Calculated properties

Compound  Symmetry  System  Functional  Remark  Theoretical bandgap energy [eV]  measured
Na2SnPbI6  P4/m  -  HSEsol  -  1.6  -
α-anhydrous cadmium sulfate  -  -  HSE06@PBE  -  4.9  -
tetragonal strontium titanium trioxide  I4/mcm  -  GGA-PBEsol  -  1.9  band gap 3.2 eV (single crystal, 4.2 K, spectroscopic ellipsometry)
Pb5Cl2Br8  P4/n  -  r²SCAN  -  3.0  -
tin(IV) oxide (SnO2)  P4_2/nmc  -  r²SCAN0  -  3.6  SnO2 (rutile, P42/mnm): band gap 3.62 eV (298 K)
Ti3WIrCu5  Amm2  -  DFT-LDA  -  0.0  -
Hf3TiN4  Cmmm  -  GGA-PBEsol  -  0.0  -
Cu2Se  R-3m  on the lattice of Cu2S  GGA-PBE  -  0.5  unstrained Cu2Se (fluorite, Fm-3m): band gap 1.2 eV (300 K, direct, uncertain)
WMoSe3Te  -  free-standing 2D crystal, -1.5% uniaxial strain along a shortest lattice vector  rev-vdW-DF2  -  1.3  -
Ta3W2C5  C2/m  -1.5% biaxial strain in the (001) plane  GGA-PBE  -  0.0  -
BeCd4Se2Te3  Cm  +1% uniaxial strain along [001]  DFT-LDA  -  0.4  -
CSi7  R3  +1.6% biaxial strain in the (0001) plane  GFN1-xTB (tight binding)  -  0.0  -
WMo3N4  P6_3mc  -1% biaxial strain in the (0001) plane  r²SCAN  -  0.0  -
ScInGa2O6  R3  +0.75% biaxial strain in the (0001) plane  HSEsol  -  4.4  -
vanadium hemicarbide (V2C)  P-3m1  -  DFT-LDA  -  0.0  VC0.5 (alloy, orthorhombic, Pbcn): band gap 0 eV (a metal, no gap)
MnFe2Al  I4/mmm  at 3 GPa  r²SCAN  -  0.0  -
Hg2Zn3SeTe4  Imm2  +3% biaxial strain in the (001) plane  HSEsol  -  1.0  -
HfPt2SSe5  -  free-standing 2D crystal, +2% uniaxial strain along a shortest lattice vector  HSE06@PBE  -  1.4  -
Nb3W3C5  Cm  -0.8% biaxial strain in the (001) plane  GGA-PBEsol  -  0.0  -
Cd4HgSe5  I-4  -  LDA (VWN)  doubtful: the gap is so narrow that the bands may be crossed or inverted  0.0  -
AgBP2S6  -  free-standing 2D crystal, +0.75% biaxial strain in its plane  GGA-PBE  -  1.2  -
WHfS2Te2  P-6m2  on the lattice of WMoS2Te2  GGA-PBE  -  0.0  -
Al2B2N3P  P3m1  -  GW (G₀W₀@PBE)  -  1.8  -
MnCoPdPt  Pmm2  on the lattice of MnCoPdNi  DFT-LDA  -  0.0  -